CN (space group Pnnm) | HSE06+BSE | refractive index at 589 nm including excitonic effects 2.280 [measured: CN (Pbca): refractive index = 1.462 (film, at 670 nm, 100 K, two-laser interferometry)]
TiNbTaN3 (space group Cm, No. 8) | LDA | average DOS within approximately ±0.2 eV of the Fermi level 0.521 states/eV per atom | isotropically averaged Drude plasma energy 3.290 eV | ⟨ρλ⟩ (orientational average) 14.22 10⁻¹⁶ Ω m²
Cs3Rb2AgSb2 (space group R-3m, No. 166) | r²SCAN (remark: without LO-TO splitting) | top zone-centre optical mode 179 cm-1
Zr4N4At3Br (space group Fmm2) | r2SCAN+D3(BJ) | E_form -1.74 eV/atom
BaY2O2 (space group I4/mmm, No. 139) | PBEsol | resistivity–mean free path product in the basal plane 30.56 10⁻¹⁶ Ω m² | ρλ figure of merit for c-axis transport 61.24 10⁻¹⁶ Ω m² | Poisson's ratio ν_H in the Hill approximation 0.275
Ag6Al (space group C2/m, No. 12) | r2SCAN+SOC (remark: doubtful: it includes the strain energy of another functional's geometry) | E_form -0.02 eV/atom
YScO4 (space group Cm, No. 8), +2% biaxial strain in the (010) plane | r²SCAN | first-shell Y bond distance (max.) 2.392 Å | ε_⊥ (normal to the (010) plane) -2.116 %
LiCuC2 (space group P4/mmm, No. 123) | vdW-DF3-opt2 | minimum optical phonon frequency ω_min at the Γ point (imaginary modes negative) 163.7 cm-1
ordered Zr0.5Hf0.5O2 (space group I41/a, No. 88) | PET-OMAD-S (machine-learned potential) | elastic modulus C44 34.97 GPa | highest Γ-point phonon frequency of the simulation cell 690.2 cm-1 | Poisson's ratio ν_H in the Hill approximation 0.316
ZnInGaSe2STe (space group P1, No. 1) | PBEsol | lattice parameter along the a axis 5.727 Å | b 5.782 Å | lattice constant c 6.730 Å | crystallographic density D_x 5.166 g cm⁻³ | nearest-neighbor distance averaged over all atoms 2.416 Å
NaGaH4 (sodium tetrahydridogallate) (space group F-43m, No. 216) | r2SCAN+D4 | V/N 13.2 Å3/atom [measured: NaGaH4 (Cmcm): volume = 13.32 Å³/atom (diffraction)]
BeCN2 (space group I-42d, No. 122) | MVS | calculated band-gap energy 5.10 eV
RbTlO (space group R3m, No. 160) | HSE06 | calculated E_g (direct) 2.475 eV | Voigt–Reuss–Hill shear modulus 11.02 GPa | Young's modulus (Voigt–Reuss–Hill average) 28.89 GPa | elastic modulus C11 44.42 GPa | elastic modulus C12 24.52 GPa | elastic modulus C13 10.50 GPa
HgMnSSe (space group Cm, No. 8) | PET-OMat-S (machine-learned potential) (remark: not the ground state) | E_form -0.32 eV/atom
ZrAgIn2 (space group P4/mmm, No. 123) | TM | average DOS within approximately ±0.2 eV of the Fermi level 0.379 states/eV per atom | Fermi-surface average of v_F 5.811 10⁵ m/s
MgZn2In2Se6 (space group P1), -1% biaxial strain in the (100) plane | HSE06 | calculated band-gap energy 1.93 eV
ordered PbGe0.2Sn0.8 (space group I-4m2, No. 119), at 4 GPa | PBEsol | V/N 33.6 Å3/atom
TaGa2Al (space group I4/mmm, No. 139) | PBEsol | E_form -0.23 eV/atom
PbGe2Te3 (space group Cm, No. 8) | r²SCAN (remark: without LO-TO splitting) | top zone-centre optical mode 156 cm-1
ScZrBi (space group I4/mmm) | WC | average DOS within approximately ±0.2 eV of the Fermi level 1.028 states/eV per atom
NbVP (space group P-62m) | PBEsol | lattice parameter along the a axis 6.533 Å | lattice constant c 3.314 Å | crystallographic density D_x 7.109 g cm⁻³ | nearest-neighbor distance averaged over all atoms 2.453 Å
Ca2LaTaO6 (space group R-3) | HSE06 | calculated E_g (direct) 5.579 eV
Th2NSbO (space group P3m1, No. 156), on the lattice of Th2NAsO | LDA (remark: doubtful: the gap is so narrow that the bands may be crossed or inverted) | calculated E_g (direct) 0.293 eV
Zn2HgAsI3 (space group Pm, No. 6), +2.4% biaxial strain in the (010) plane | sX-LDA | calculated E_g (direct) 1.297 eV
ZnTe (zinc telluride) (space group P6422, No. 181), -1.2% biaxial strain in the (11-20) plane | HSE06 | lattice parameter along the a axis 4.285 Å | lattice constant c 9.613 Å | crystallographic density D_x 6.223 g cm⁻³ | nearest-neighbor distance averaged over all atoms 2.680 Å | shortest Te nearest-neighbour distance 2.678 Å | first-shell Te bond distance (max.) 2.694 Å [measured: unstrained ZnTe (cubic, F-43m): density = 5.636 g/cm³ (single crystal, 298 K)]
InGaAl2P4 (space group P-42m, No. 111), +0.8% uniaxial strain along [001] | PBEsol | calculated band-gap energy 1.42 eV
PdNb2Se6 (space group C2/m) | rVV10 | minimum optical phonon frequency ω_min at the Γ point (imaginary modes negative) 57.81 cm-1
Li5CuO4 (space group C2/m, No. 12), -1.5% biaxial strain in the (100) plane | sX-LDA | calculated E_g (direct) 3.365 eV
Hf4SnPbAs6 (space group I-42m, No. 121), +1.6% biaxial strain in the (100) plane | HSE06 | average in-plane stress (tensile positive) 3.777 GPa
InGaAlAs3 (space group P3m1, No. 156), -3% uniaxial strain along [0001] | PBEsol | calculated band-gap energy 0.28 eV
In2Ga5P3Bi4 (space group R3m, No. 160), on the lattice of In2Ga5P3Sb4 | r²SCAN | nearest-neighbor distance averaged over all atoms 2.526 Å | mean bond length between the Bi site and its 4 nearest neighbours 2.654 Å
ScTiMn4 (space group F-43m, No. 216) | r²SCAN (remark: doubtful; without LO-TO splitting) | top zone-centre optical mode 352 cm-1